r2SCAN+SOC predicts that La₄Al₃ in R-3 has a volume per atom of 28.6 Å³/atom.
SevenNet-0 (machine-learned potential) predicts that NbV₂Ge₆ in C222 ((010)-plane biaxial strain: -2.25%) has a strain energy of 11.86 meV/atom and a mean biaxial stress (tension positive) of -5.505 GPa.
HSE06 gives Pd₃Cu₂ in R-3m a calculated band gap of 0.00 eV.
HSE06 gives Mn₂CoPt₂Ni in P4mm (remark: not the ground state; doubtful: the cell isn't fully relaxed) a calculated band gap of 0.00 eV.
HSE06 gives NaCuSe in Cmme ((001)-plane biaxial strain: -1%) a calculated band gap of 2.91 eV.
HSE06 predicts that dolomite CaMgC₂O₆ in R-3 (remark: doubtful) has a mh* (harmonic average over directions) of 3.877 m₀.
PBEsol gives CsCrS2 in Immm (spins ferromagnetic) a N(E) within ~0.4 eV of EF of 0.738 states/eV per atom, a DOS spin polarization near EF of 23.04 % and a maximum site-projected spin moment of 0.335 Bohr magnetons.
r2SCAN gives Pd₂CuSn in Pmmm a volume per atom of 15.5 Å³/atom.
PET-OMat-S (machine-learned potential) predicts that SrMg2La in Fm-3m has a lowest zone-center optical phonon frequency (negative if imaginary) of 102.5 1/cm.
optPBE-vdW predicts that Pb4GeSi7 in P3m1 (remark: doubtful: it includes the strain energy of another functional's geometry) has a ΔEf of 0.33 eV/atom.
PBEsol gives FeZn₂Al₆ in P-62m ((0001)-plane biaxial strain: -1%) a N(E) within ~0.2 eV of EF of 0.429 states/eV per atom, a strain energy of 1.929 meV/atom and a mean biaxial stress (tension positive) of -2.048 GPa.
PBEsol predicts that LaOH in R-3m has a stiffness matrix element C33 of 139.3 GPa, a stiffness matrix element C44 of 39.70 GPa, a Poisson's ratio (Hill) of 0.283, an isotropic aggregate VP of 5.234 km/s, a S-wave velocity of the polycrystalline material of 2.877 km/s and an elastic-constant Debye temperature TD of 385.1 K.
PBEsol predicts that CaIrO3-type MgGeO₃ ((001)-plane biaxial strain: +0.5%) (remark: doubtful) has a mh* (harmonic average over directions) of 1.683 m₀.
vdW-DF-C09 gives LaPdInGa2 in Imm2 (+3% biaxial strain in the (100) plane) a N(E) within ~0.2 eV of EF of 0.543 states/eV per atom.
DD-RSH-CAM gives C₄S₆ in P2₁/c ((010)-plane biaxial strain: -3%) a calculated band gap of 3.26 eV.
r2SCAN+D3(BJ) predicts that AlSeCl in Pmmn has a ΔEf of -1.29 eV/atom.
PBEsol gives AuNi2InSn4 in P-3m1 (+0.5% biaxial strain in the (11-20) plane) a N(E) within ~0.2 eV of EF of 0.415 states/eV per atom, a strain energy of 0.436 meV/atom and a mean biaxial stress (tension positive) of 0.685 GPa.
r2SCAN+D3(BJ) gives Ti3ZrS3Se5 in Cm (at 2 GPa) (remark: doubtful: the average over energy may be far from the value at the Fermi level itself, and can even change the other way) a N(E) within ~0.4 eV of EF of 0.239 states/eV per atom.
LDA gives HgI in F-43m (at 0.5 GPa) (remark: doubtful: it includes the strain energy of another functional's geometry) an enthalpy relative to the I4/mmm phase of 391.9 meV/atom.
AM05 predicts that CuAsSe₄ in I-4 (remark: doubtful: it includes the strain energy of another functional's geometry) has a total-energy difference E − E_C2/m of 148.1 meV/atom.
r2SCAN gives PtNi₂In in I-4m2 a N(E) within ~0.2 eV of EF of 1.247 states/eV per atom and a Fermi-surface average of vF of 2.417 10⁵ m/s.
r2SCAN+D3(BJ) gives SO₂Cl₂ in Fdd2 (at 4 GPa) (remark: doubtful: it relaxed to a cell whose proportions differ from the given one's by over 8%) a mh* (harmonic average over directions) of 2.808 m₀.
ωB97X predicts that CBr3F3Ge in C2/m (at 4 GPa) has a calculated lowest direct bandgap of 9.554 eV.
PBEsol+DMFT predicts that GdCr₂Ge₂ in I4/mmm has a largest long-lived d-shell local moment in the paramagnetic state of 2.226 Bohr magnetons and a highest instantaneous on-site magnetic moment of the d electrons of 2.906 Bohr magnetons.
PET-MAD-S 1.6 (machine-learned potential) predicts that Ba₂HfZrF₁₂ in C222 has a ΔEf of -4.20 eV/atom.
r2SCAN gives Fr₄HgP₂ in R-3m an elastic-constant Debye temperature TD of 93.36 K.
Experiment gives H3PO4 (P212121) at ambient pressure a volume of 8.30 Å³/atom (295 K, diffraction). r2SCAN+D4 predicts that H₃PO₄ in Cm (at 2 GPa) has a volume per atom of 8.1 Å³/atom.
AM05 predicts that In₄Sn₄SbP₃ in P-43m has a ΔEf of 0.31 eV/atom.
PBEsol gives Ta2NbMo3 in I4/mmm (-1.5% biaxial strain in the (001) plane) a volume per atom of 16.0 Å³/atom.
OFR2 predicts that Li₂HgSiS₃Se in Cc (remark: doubtful) has a mh* (harmonic average over directions) of 0.860 m₀.
LDA predicts that ScInS₂ in R-3m (remark: doubtful: the gap is so narrow that the bands may be crossed or inverted) has a calculated band gap of 0.06 eV.
SevenNet-0 (machine-learned potential) gives Mn₅B₂Ga in I4/mcm a ΔEf of -0.26 eV/atom.